Simulation summary

BEEF-vdW predicts that rhombohedral LiAlSe₂ [R-3m] has an orientationally averaged effective hole mass (harmonic average) of 0.523 m_e, a shear modulus (VRH average) of 36.46 GPa, a VRH-averaged elastic modulus E of 88.43 GPa, a stiffness matrix element C11 of 126.9 GPa and a stiffness matrix element C12 of 31.42 GPa.
r²SCAN predicts that cubic SrO [F-43m] (lattice fixed to that of BaO) (remark: without LO-TO splitting) has a top zone-centre optical mode of 227 cm-1. When unstrained SrO (Fm-3m) is measured, the highest zone-centre phonon is 227 cm⁻¹ (infrared dielectric response).
r²SCAN predicts that orthorhombic In₂S₂Se [Imm2] has a mass density of 4.459 g/cm^3, an average nearest-neighbor distance of 2.516 angstrom, a cell length a of 3.980 angstrom, a b of 12.35 angstrom, a lattice parameter c of 5.649 angstrom and an average of the 4 shortest interatomic distances from the In site of 2.519 angstrom.
r²SCAN predicts that monoclinic Bi₂InS₄Cl [C2/m] has a mean nearest-neighbour (NN) distance of bismuth for a coordination number of 3 of 2.684 angstrom.
GGA-PBEsol gives AlLaNi2As2 [P-3m1] a DOS near E_F (about ±0.2 eV) of 0.136 states/eV per atom, a Drude plasma frequency for light polarized in the basal plane of 1.632 eV, a c-axis Drude plasma frequency of 2.182 eV, an orientation-averaged ρλ product of 67.45 10⁻¹⁶ Ω m², a ρλ figure of merit for basal-plane transport of 83.12 10⁻¹⁶ Ω m² and a ρ_0 × λ (∥ c) of 48.98 10⁻¹⁶ Ω m².
rev-vdW-DF2 predicts that tetragonal FePd₂Cu [P4/mmm] has a ΔE_f of -0.08 eV atom⁻¹.
r²SCAN+D3(BJ) predicts that rhombohedral MgLa₂GeO₆ [R-3] has a ΔE_f of -3.18 eV atom⁻¹.
r²SCAN+SOC predicts that Y2ZnIn [Fm-3m] (+0.5% biaxial strain in the (110) plane) has a mean atomic volume of 24.9 Å³/atom.
MS1 predicts that In4PAsSb2 [Pmm2] (at 1.5 GPa) has a mean atomic volume of 30.2 Å³/atom.
GGA-PBEsol gives NbNiGe [F-43m] (remark: doubtful) a 300 K electron mean free path of 1.306 nm.
BEEF-vdW gives tetragonal In₂GaP₂As [I-4m2] (+3% equibiaxial strain in (001)) (remark: doubtful: the gap is so narrow that the bands may be crossed or inverted) a calculated band-gap energy of 0.03 eV.
PET-OMat-S (machine-learned potential) gives monoclinic Cd₂SnSe₃S [Cm] an incompressibility of 23 GPa.
r²SCAN gives Sc4HfZrIn2 [I4/mmm] a DOS near E_F (about ±0.4 eV) of 0.898 states/eV per atom, a highest Gamma-point phonon wavenumber of the calculated cell of 234.5 cm-1 and an enthalpy of mixing ΔH_mix from the P4/mmm end members Sc₂ZrIn and Sc₂HfIn of 0.765 meV per atom.
LDA gives monoclinic MoNi [P2₁/m] a ΔE_f of -0.07 eV atom⁻¹.
PET-OMat-S (machine-learned potential) predicts that rhombohedral ordered Ga₀.₄Al₀.₆As₀.₈Sb₀.₂ [R3m] has an incompressibility of 59 GPa.
HSE06+D3(BJ) predicts that Ge3Ga3Sb3SeS2 [P31m] has an incompressibility of 36 GPa.